According to r2SCAN meta-GGA, CuSrSeF (P4/nmm) has a volume of 18.2 Å³/atom. As measured, it has a volume of 18.25 Å³/atom (diffraction).